We ran r²SCAN on B2NAs [P-4m2, no. 115] and found that its lattice constant a is 2.990 Å, its lattice constant c is 4.280 Å, its density is 4.795 g/cm³, its mean distance to the nearest neighbour is 1.783 Å, its shortest distance from N to its first shell of neighbours is 1.719 Å and its longest distance from N to its first shell of neighbours is 1.719 Å.
When AuIn2 (C1 (fluorite or antifluorite type), Fm-3m) at ambient pressure is measured, a = 6.5 Å. When AuIn2 (Fm-3m) at ambient pressure is measured, the density is 10.3 g/cm³. When blue gold (AuIn2) (3 GPa) is calculated with GGA-PBEsol, the lattice constant a is 6.445 Å, the density is 10.58 g/cm³, the mean distance to the nearest neighbour is 2.791 Å, the shortest distance from In to its first shell of neighbours is 2.791 Å, the longest distance from In to its first shell of neighbours is 2.791 Å and the change in volume is -3.545 %.
In experiments on SrS (Fm-3m), a = 6.02 Å and the density is 3.7 g/cm³ (NaCl type). We ran GGA-PBEsol on rock-salt SrS [Fm-3m] and found that its lattice constant a is 5.968 Å, its density is 3.739 g/cm³, its mean distance to the nearest neighbour is 2.984 Å and its mean distance from Sr to its 6 nearest neighbours is 2.984 Å.
In the lab, unstrained Ni3Si (Pm-3m) shows a density of 7.857 g/cm³ (X-ray). In the lab, unstrained Ni3Si (L1_2, Pm-3m) shows a = 3.5 Å. When Ni3Si [Pm-3m] (-1.6% uniaxial strain along [111]) is calculated with GGA-PBEsol, the lattice constant a is 3.452 Å, the density is 8.242 g/cm³, the mean distance to the nearest neighbour is 2.425 Å, the shortest distance from Ni to its first shell of neighbours is 2.425 Å, the longest distance from Ni to its first shell of neighbours is 2.457 Å and the mean transverse strain is 0.413 %.
We ran r²SCAN on TiTaRu2 [P4/mmm, no. 123] and found that its lattice constant a is 3.093 Å, its lattice constant c is 6.283 Å, its density is 11.91 g/cm³ and its mean distance to the nearest neighbour is 2.678 Å.
We ran GGA-PBEsol on GaBAs2 [P-4m2, no. 115] (ε_[110] = -2.4%, uniaxial) and found that its lattice constant a is 3.621 Å, its lattice constant c is 5.394 Å, its density is 5.411 g/cm³, its mean distance to the nearest neighbour is 2.203 Å, its shortest distance from As to its first shell of neighbours is 2.142 Å and its longest distance from As to its first shell of neighbours is 2.385 Å.
When NiB (oC8, Cmcm) is measured, a = 2.93 Å (on the paper's own axes). When unstrained NiB (CrB type, Cmcm) is measured, the density is 7.13 g/cm³. When CrB-type NiB (ε_biax = -1.2% in the (100) plane) is calculated with GGA-PBEsol, the lattice constant a is 2.935 Å, the lattice constant b is 7.219 Å, the lattice constant c is 2.933 Å, the density is 7.430 g/cm³, the mean distance to the nearest neighbour is 1.912 Å and the shortest distance from B to its first shell of neighbours is 1.770 Å.
When half-Heusler ScPdSb [F-43m, no. 216] (3 GPa) is calculated with GGA-PBEsol, the lattice constant a is 6.241 Å, the density is 7.462 g/cm³, the mean distance to the nearest neighbour is 2.703 Å, the shortest distance from Sc to its first shell of neighbours is 2.703 Å, the longest distance from Sc to its first shell of neighbours is 2.703 Å and the change in volume is -2.482 %.
Experiment gives ZrN (Fm-3m) a = 4.577 Å (fcc) and a density of 7.09 g/cm³ (fcc). When rock-salt ZrN is calculated with GGA-PBEsol, the lattice constant a is 4.552 Å, the density is 7.409 g/cm³, the mean distance to the nearest neighbour is 2.276 Å, the shortest distance from Zr to its first shell of neighbours is 2.276 Å and the longest distance from Zr to its first shell of neighbours is 2.276 Å.
Experimentally, BN (zincblende, F-43m) at ambient pressure has a density of 3.45 g/cm³ (experimental, not X-ray). Experimentally, BN (α, hexagonal, P-6m2) at ambient pressure has a = 2.504, c = 6.661 Å. We ran rev-vdW-DF2 on BN [P-6m2, no. 187] (3 GPa) and found that its lattice constant a is 2.506 Å, its lattice constant c is 6.134 Å, its density is 2.471 g/cm³, its mean distance to the nearest neighbour is 1.447 Å, its shortest distance from N to its first shell of neighbours is 1.447 Å and its longest distance from N to its first shell of neighbours is 1.447 Å.
In the lab, CuGaTe2 (I-42d) shows a = 6.013, c = 11.92 Å (chalcopyrite) and a density of 5.99 g/cm³ (chalcopyrite). When chalcopyrite CuGaTe2 is calculated with GGA-PBEsol, the lattice constant a is 5.988 Å, the lattice constant c is 11.96 Å, the density is 6.016 g/cm³ and the mean distance to the nearest neighbour is 2.568 Å.
In the lab, Nb3Sn (Pm-3n) shows a = 5.291 Å (beta-W type, constant across 50-90 at.% Nb samples) and a density of 8.91 g/cm³ (x-ray lattice parameters). When cubic Nb3Sn is calculated with r²SCAN, the lattice constant a is 5.305 Å, the density is 8.841 g/cm³, the mean distance to the nearest neighbour is 2.731 Å, the shortest distance from Sn to its first shell of neighbours is 2.966 Å and the longest distance from Sn to its first shell of neighbours is 2.966 Å.